Simulation summary

formula; symmetry; case; method; remark; result; experiment
cubic barium titanate; Pm-3m, No. 221; -; SevenNet-l3i5 (machine-learned potential); -; cell volume per atom 13.1 Å^3/atom; volume = 12.86 Å³/atom (diffraction)
W2MoC3; P-6m2, No. 187; W_Mo^{0} defect, 24 atoms/cell; r2SCAN meta-GGA; -; "avg. 1NN radial relaxation around the defect (+ outward, − inward) -0.004 Å; largest host-atom relaxation distance 0.005 Å"; -
vanadium aluminum carbide MAX phase; -; Sn_Al defect, substituted fraction x = 1/8; DFT (PBEsol); -; average DOS within approximately ±0.4 eV of the Fermi level 0.568 states/eV per atom; -
ordered CrI1.5Br1.5; -; ultrathin sheet; MS2; -; total magnetic moment per atom 0.75 μ_B/atom; -
m-zirconia; -; -; r2SCAN meta-GGA; -; calculated band-gap energy 4.13 eV; band gap = 5.5 eV
ordered Mg0.25Cd0.25Zn0.5O; Pm, No. 6; V_Mg^{0} defect, 32 atoms/cell; DFT (PBEsol); doubtful: the moment doesn't fit the electron count, so bands are partly filled on this k-mesh; "net spin magnetic moment per cell 1.886 μ_B; maximum local spin moment 0.192 μ_B"; -
CoPd (11-20) surface; R-3m, No. 166; thickness t = 5.4 Å; DFT (PBE); -; total magnetic moment per atom 1.13 μ_B/atom; -
TeSe; P4/mmm; (001) surface, 9.4 Å film; PBE+D4; -; work function 4.06 eV; -
scandium aluminate; R3c, No. 161; V_Al^{0} defect, 40-atom supercell, elemental reference states; MACE-MPA-0+D3(BJ) (machine-learned potential); -; energy of formation 12.23 eV; -
In4NPAs2; R3m, No. 160; -; PET-OMat-S (machine-learned potential); -; cell volume per atom 25.2 Å^3/atom; -
epsilon-gallium selenide; -; ultrathin sheet, 2 ML; SevenNet-l3i5+D3(BJ) (machine-learned potential); -; cleavage energy 0.32 J/m²; -
strontium digallide; P6/mmm, No. 191; V_Sr^{0} defect, supercell of 24 atoms, under strontium-rich conditions; SevenNet-0 (machine-learned potential); -; energy of formation 2.29 eV; -
NiAs-type SnCu (10-10) surface; -; thickness t = 3.5 Å; WC; -; work function 4.20 eV; -
SnCSi4; P1, No. 1; -; r2SCAN meta-GGA; doubtful: it includes the strain energy of another functional's geometry; energy of mixing ΔE_mix (reference states: SnSi2 and CSi2, both in space group Cm) 48.42 meV per atom; -
ordered AlP0.6As0.4 (11-20) surface; R3m, No. 160; thickness t = 7.9 Å; HSE06 hybrid DFT; -; calculated band-gap energy 1.99 eV; -
Ge2SSe; P21/m; sheet, 1 layer; HSE06@PBE; -; calculated minimum direct band gap 1.947 eV; bulk Ge2SSe (alloy, Pnma): smallest direct gap = 1.38 eV (polarised absorption and photoreflectance)